DFT results

rutile titanium dioxide, under biaxial strain of +1% in the (001) plane, other dimensions fixed; GGA-PBEsol (remark: without LO-TO splitting); top zone-centre optical mode 772 cm-1 [measured: unstrained TiO2 (rutile, P42/mnm): highest zone-centre phonon = 826 cm⁻¹ (Raman-active B2g mode)]
ordered W0.5Mo0.5S2 (P-6m2), uniaxial strain ∥ [11-20]: -1%; GFN1-xTB (tight binding) (remark: doubtful: it relaxed to a cell whose proportions differ from the given one's by over 8%; without LO-TO splitting); top zone-centre optical mode 447 cm-1
YAlO3 (yttrium orthoaluminate) (R-3c); r²SCAN (remark: without LO-TO splitting); top zone-centre optical mode 780 cm-1
MnCaF4 (I4/mcm), under biaxial strain of +2.4% in the (001) plane, other dimensions fixed; SevenNet-l3i5 (machine-learned potential) (remark: without LO-TO splitting); top zone-centre optical mode 411 cm-1
CdI2-type magnesium iodide, shear strain of +2.25% between the [1-100] and [11-20] directions; PBE+D3(BJ) (remark: without LO-TO splitting); top zone-centre optical mode 267 cm-1
RuMoTi2 (P4/mmm); GGA-PBEsol (remark: without LO-TO splitting); top zone-centre optical mode 332 cm-1
In2Na (I4/mmm); MACE-MPA-0 (machine-learned potential) (remark: without LO-TO splitting); top zone-centre optical mode 132 cm-1
NiCl2 (nickel(II) chloride), freestanding sheet, lattice fixed to that of ZnCl2; MACE-MPA-0+D3(BJ) (machine-learned potential) (remark: without LO-TO splitting); top zone-centre optical mode 256 cm-1
KTaO3 (KTO) (Pm-3m), +2% biaxial strain parallel to (001); SevenNet-l3i5 (machine-learned potential) (remark: without LO-TO splitting); top zone-centre optical mode 514 cm-1 [measured: unstrained KTaO3 (cubic perovskite, Pm-3m): highest zone-centre phonon = 838 cm⁻¹ (295 K, infrared reflectance)]
rhombohedral bismuth(III) selenide, -0.8% biaxial strain parallel to (0001); PBE+D3(BJ) (remark: without LO-TO splitting); top zone-centre optical mode 181 cm-1 [measured: unstrained Bi2Se3 (rhombohedral tetradymite, R-3m): highest zone-centre phonon = 178.2 cm⁻¹ (single crystal, 10 K, Raman scattering)]
ordered W0.5Mo0.5 (Cmmm), +2.4% biaxial strain parallel to (100); GGA-PBEsol (remark: without LO-TO splitting); top zone-centre optical mode 223 cm-1
ScB3O6 (C2); MACE-MPA-0 (machine-learned potential) (remark: without LO-TO splitting); top zone-centre optical mode 1412 cm-1